Simulation summary

1. hexagonal TaNbCN [P-6m2], biaxially strained by +1% in the (0001) plane: PBE N(E) within ~0.2 eV of E_F 0.496 states/eV per atom
2. A-type Y2O3 [P-3m1]: vdW-DF-cx calculated smallest direct gap 4.568 eV [measured: Y2O3 (Ia-3): band gap 5.6 eV (approximate value)]
3. trigonal ScInAl2N4 [P3m1], at 1.5 GPa: GW (G0W0@PBE) calculated smallest direct gap 2.576 eV
4. tetragonal SnPbSi14 [P-42m]: PBE0 calculated smallest direct gap 1.126 eV
5. W: PBEsol B_0 323 GPa [measured: bulk modulus 323.2 GPa (298 K, isothermal)]
6. tetragonal CoF2 [P42/mnm]: PBEsol (remark: not the ground state) net magnetic moment μ 1.00 μB per atom
7. L10 PtFe [P4/mmm]: r2SCAN+rVV10 net magnetic moment μ 1.77 μB per atom [measured: net moment 1.7 μB/atom]
8. trigonal GeSiC2 [P3m1]: LDA atomic volume 10.9 Å^3/atom
9. wurtzite ZnTe [P63mc]: PBE atomic volume 30.3 Å^3/atom [measured: volume 27.59 Å³/atom (diffraction)]
10. rhombohedral Mg4Zn3O7 [R-3m], under uniaxial strain of +1.5% in the [0001] direction: MACE-MPA-0 (machine-learned potential) total energy per atom referenced to zero strain 1.848 meV/atom, axial stress under uniaxial loading (tensile positive) 4.018 GPa
11. monoclinic Pt2Pd2GeSi3 [Pm], at 15 GPa: SCAN N(E) within ~0.2 eV of E_F 0.221 states/eV per atom
12. orthorhombic NbW2Ge6 [C222]: PET-MAD-S 1.6 (machine-learned potential) G_VRH 115.9 GPa, aggregate Young's modulus Y (VRH) 279.9 GPa
13. B2 MoW [Pm-3m]: PBE atomic volume 16.0 Å^3/atom
14. InGa3S4 [P3m1]: PBE+D3(BJ) hole effective mass (harmonic mean over directions) 0.377 m₀
15. trigonal GaBPAs [P3m1]: r2SCAN unit-cell parameter a 3.583 Å, cell length c 6.075 Å, crystallographic density D_x 4.584 g/cc, mean NN distance 2.161 Å, shortest center-to-vertex distance in the P coordination polyhedron 2.154 Å, longest P bond length in the first coordination shell 2.337 Å
16. Ba2ZrTiO6 [P4mm], +1% biaxial strain in the (001) plane: PBE electron effective mass 0.67 m₀
17. tetragonal Ba2InGaO4F2 [I4/mmm]: HSE06 calculated smallest direct gap 3.313 eV
18. rhombohedral HgZnSeTe [R3m]: MACE-MPA-0 (machine-learned potential) B_0 41 GPa
19. hexagonal Cu3PAs [P-6m2], at 2 GPa: PBEsol atomic volume 16.5 Å^3/atom
20. hexagonal CdS: LDA (remark: doubtful) average ε_∞ 6.737 [measured: electronic permittivity 5.3 (hexagonal, 298 K)]
21. tetragonal CoCu2Al6 [I4/mmm], at 3 GPa: LDA unit-cell parameter a 3.945 Å, cell length c 16.94 Å, crystallographic density D_x 4.383 g/cc, mean NN distance 2.405 Å, average nearest-neighbor distance at the 8-coordinate Co site 2.390 Å
22. monoclinic In3GaTe2Se2 [C2], under uniaxial strain of -1.6% in the [001] direction: SevenNet-0 (machine-learned potential) atomic volume 30.5 Å^3/atom
23. tetragonal Fe8Co7Ni [P4/mmm]: PBE atomic volume 11.5 Å^3/atom
24. RbAgO [I4/mmm], -0.5% biaxial strain in the (001) plane: MACE-MPA-0+D3(BJ) (machine-learned potential) atomic volume 24.4 Å^3/atom [measured: unstrained RbAgO (I4/mmm): volume 23.74 Å³/atom (diffraction)]
25. rhombohedral Zr2CO [R-3m], at 7.5 GPa: PBEsol atomic volume 11.9 Å^3/atom
26. tetragonal AgS4I [I41/a]: WC E_f 0.18 eV/atom
27. cubic Ca3GeS [Pm-3m]: WC (remark: doubtful: it includes the strain energy of another functional's geometry) E_f -0.98 eV/atom
28. Mg3Cd4SeTe6 [Cm], -2% biaxial strain in the (001) plane: PBEsol total energy per atom referenced to zero strain 4.294 meV/atom, avg. in-plane stress (+ = tension) -1.007 GPa
29. orthorhombic Sn6C5Ge [Pmm2]: PBEsol E_f 0.73 eV/atom
30. α-PbO2-type TiO2, under uniaxial strain of +1% in the [001] direction: GW (G0W0@PBE) calculated band gap 4.02 eV [measured: TiO2 (Pbcn): optical gap 3.18 eV (nanostructure, roughly, taken as an indirect gap, at an unstated temperature, by EELS and diffuse reflectance, on a nanocrystalline powder)]
31. rhombohedral HfNb3N4 [R-3m], at 4 GPa: PBEsol volume change -1.209 %
32. NbFe3 [Fm-3m]: r2SCAN lowest q = 0 optical phonon frequency ν_opt (minus sign if imaginary) 217.9 cm⁻¹